First-principles data

formula, space group, expt., theory, result
Hf2RhPt5, Pbam, -, r2SCAN, volume 16 A^3/atom
PuSbCl6, R-3, -, r2SCAN+rVV10, total magnetic moment per atom 0.6 μ_B/atom
K2BeSiSe4, Fddd, -, r2SCAN+rVV10 shifted to the HSE06 gap, static index of refraction (electronic only) 2.08; clamped-ion dielectric permittivity ε(∞) 4.32; index of refraction at 589 nm 2.15; long-wavelength refractive-index anisotropy 0.111; 589 nm birefringence 0.123; νd 20
Nb3Co3Ir2, Pmmm, -, r2SCAN, largest magnetic moment from the spin density integrated over an atomic sphere 1.67 μ_B
cesium tetrabromocadmate (Cs2CdBr4), P2_1/c, -, r2SCAN+rVV10, crystal density 4.22 g/cm3
La4BiAs2Te, P2/m, -, r2SCAN+rVV10, second-order elastic constant C11 111 GPa; second-order elastic constant C12 33.5 GPa; second-order elastic constant C13 48.1 GPa; second-order elastic constant C22 111 GPa; second-order elastic constant C23 48.3 GPa; second-order elastic constant C33 97.7 GPa
Rb4KCe3Se8, R-3m, -, r2SCAN+rVV10, volume 33 A^3/atom
monoclinic bismuth chromite, -, "band gap 1.4 eV (monoclinic distorted perovskite, powder, soft X-ray emission and absorption)", HSE06, theoretical minimum direct band gap 3.12 eV; theoretical energy gap including spin-orbit interaction 2.63 eV
Cs2NbV3F12, R-3m, -, r2SCAN+U, ΔEf -3.1 eV/atom
CoRu2B2, P4/mbm, -, r2SCAN, ρ × λ (worst axis) 18.6 ×10⁻¹⁶ Ω m²
Ti8MoSi2, C2/m, -, r2SCAN, density of states at the Fermi level 0.82 per eV per atom
As2TeSe2, R3m, -, r2SCAN+rVV10, density-of-states mass of conduction electrons 0.57 mₑ; effective density of states for electrons at room temperature 1.1e+19 per cm³; energy of the next conduction band above the lowest one 0.27 eV; hole mass 0.35 mₑ; valence-band density-of-states effective mass 1.6 mₑ; effective density of states in the valence band at room temperature 4.9e+19 per cm³